{"compound": "Zr6InAl", "space_group": "Pm-3", "method": "HSE06", "enthalpy of formation [eV/atom]": -0.24}
{"compound": "cadmium manganese sulfide Cd2MnS3", "space_group": "P63mc, #186", "method": "HSE06", "remark": "not the ground state", "theoretical band gap [eV]": 1.94}
{"compound": "BeCu2BrCl3", "space_group": "Cm, #8", "system": "-1.6% biaxial strain in the (010) plane", "method": "HSE06", "remark": "without LO-TO splitting", "highest-frequency Γ mode without LO–TO splitting [cm⁻¹]": 551}
{"compound": "barium aluminum niobium oxide Ba2AlNbO6", "space_group": "P4/mmm, #123", "method": "HSE06", "theoretical band gap [eV]": 1.77}
{"compound": "Ta7W intermetallic", "space_group": "Cmmm, #65", "method": "SevenNet-l3i5 (machine-learned potential)", "V/N [Å^3/atom]": 18.1}
{"compound": "CsRbMg3SiAs4", "space_group": "P2", "system": "+3% shear strain between [010] and [100]", "method": "HSE06", "theoretical minimum direct band gap [eV]": 1.842}
{"compound": "rubidium gold carbide RbAuC2", "space_group": "P4/mmm, #123", "method": "HSE06", "theoretical band gap [eV]": 3.11}
{"compound": "3R-WSe2", "space_group": "R3m, #160", "expt.": "WSe2 (P63/mmc): formation enthalpy = -185.3 kJ/mol (298 K)", "method": "rVV10", "enthalpy of formation [eV/atom]": -0.46}
{"compound": "tantalum ruthenium silicide TaRu5Si4", "space_group": "P4/mmm, #123", "method": "r2SCAN", "crystal density [g cm⁻³]": 10.20, "avg. NN distance rNN [angstrom]": 2.512, "unit cell dimension a [angstrom]": 2.908, "cell parameter along the c axis [angstrom]": 15.37, "⟨d⟩ from the Ta site to its 14 NNs [angstrom]": 2.896}
{"compound": "magnesium ruthenium hydride Mg2RuH6", "space_group": "Fm-3m, #225", "method": "RPA@r2SCAN", "enthalpy of formation [eV/atom]": -0.34}
{"compound": "barium iridium rhodium oxide BaIrRhO6", "space_group": "P312, #149", "system": "-1% uniaxial strain along [0001]", "method": "r2SCAN", "frequency of the lowest Γ-point optical mode (negative values denote imaginary frequencies) [cm⁻¹]": 87.75}
{"compound": "CaNbNO2", "space_group": "P4mm, #99", "expt.": "CaNbNO2 (alloy, Pnma): band gap = 2.0 eV", "method": "TPSSh", "theoretical band gap [eV]": 2.89}
{"compound": "AlB6N4P3", "space_group": "R3m, #160", "method": "r2SCAN", "unit cell dimension a [angstrom]": 2.947, "cell parameter along the c axis [angstrom]": 50.82, "crystal density [g cm⁻³]": 3.139, "avg. NN distance rNN [angstrom]": 1.675, "shortest B nearest-neighbour distance [angstrom]": 1.530, "longest center-to-vertex distance in the B coordination polyhedron [angstrom]": 1.955}
{"compound": "Li2TeI6", "space_group": "P-31m, #162", "method": "rVV10", "V/N [Å^3/atom]": 35.0}
{"compound": "chalcopyrite BeSiN2", "system": "at 2.5 GPa", "method": "HSE06", "theoretical minimum direct band gap [eV]": 4.890}
{"compound": "Cd2HfO4", "space_group": "C2/m", "system": "+2.25% biaxial strain in the (001) plane", "method": "DD-RSH-CAM", "theoretical minimum direct band gap [eV]": 4.305}
{"compound": "lanthanum indium copper silicide La2InCuSi2", "space_group": "P-6m2, #187", "method": "r2SCAN", "crystal density [g cm⁻³]": 5.988, "avg. NN distance rNN [angstrom]": 2.733, "unit cell dimension a [angstrom]": 4.323, "cell parameter along the c axis [angstrom]": 8.781, "⟨d⟩ from the In site to its 3 NNs [angstrom]": 2.496}
{"compound": "perovskite YGaO3", "method": "PBEsol", "theoretical band gap [eV]": 4.01}
{"compound": "TaSi5Mo2Ru4", "space_group": "I4/mmm, #139", "method": "HISS", "density of states within about 0.4 eV of the Fermi energy [states/eV per atom]": 0.346}
{"compound": "V3Mo2Ru", "space_group": "P4/mmm", "method": "PET-OMAD-S (machine-learned potential)", "frequency of the lowest Γ-point optical mode (negative values denote imaginary frequencies) [cm⁻¹]": 99.49}
{"compound": "CaMg2Au3 intermetallic", "space_group": "P4/mmm, #123", "method": "PBEsol", "remark": "without LO-TO splitting", "highest-frequency Γ mode without LO–TO splitting [cm⁻¹]": 251}
{"compound": "potassium strontium bismuth iodide KSrBiI6", "space_group": "P312, #149", "method": "WC", "polycrystalline shear modulus in the Voigt-Reuss-Hill approximation [GPa]": 2.80, "Hill Young's modulus EH [GPa]": 7.62, "C11 [GPa]": 17.23, "C12 [GPa]": 11.09, "C13 [GPa]": 6.05}
{"compound": "CaLaSi2", "space_group": "Cmcm", "method": "PBEsol", "enthalpy of formation [eV/atom]": -0.68}
{"compound": "IrRhZnAl", "space_group": "F-43m", "method": "PET-MAD-S 1.6 (machine-learned potential)", "frequency of the lowest Γ-point optical mode (negative values denote imaginary frequencies) [cm⁻¹]": 169.1}
{"compound": "sodium titanium chromium sulfide Na2TiCrS4", "space_group": "P2/m, #10", "method": "MACE-MPA-0 (machine-learned potential)", "V/N [Å^3/atom]": 18.4}
{"compound": "scandium germanide ScGe2", "space_group": "Cmcm, #63", "system": "+1% biaxial strain in the (001) plane", "method": "HSE12s", "frequency of the lowest Γ-point optical mode (negative values denote imaginary frequencies) [cm⁻¹]": 84.94}
{"compound": "LaRhSiN", "space_group": "P4/nmm, #129", "method": "r2SCAN", "enthalpy of formation [eV/atom]": -1.41}
{"compound": "beryllium zinc sulfide BeZnS2", "space_group": "P3m1, #156", "system": "-1% uniaxial strain along [1-100]", "method": "WC", "V/N [Å^3/atom]": 16.6}
{"compound": "ordered BeTe0.75Se0.25", "space_group": "Amm2, #38", "system": "+3% biaxial strain in the (010) plane", "method": "SCAN+rVV10", "V/N [Å^3/atom]": 22.7}
{"compound": "Rb3Cr3Se2S4", "space_group": "P1, #1", "method": "HISS", "remark": "doubtful", "CBM effective mass [m0]": 0.50}
{"compound": "barium cadmium bismuth antimonide Ba2Cd6BiSb", "space_group": "Amm2, #38", "method": "PET-OMat-S (machine-learned potential)", "V/N [Å^3/atom]": 30.8}
{"compound": "ordered W0.375Mo0.625", "space_group": "Im-3m, #229", "method": "r2SCAN", "electron-phonon mass enhancement parameter λ": 0.362, "mean free path of electrons at 300 K [nm]": 13.77}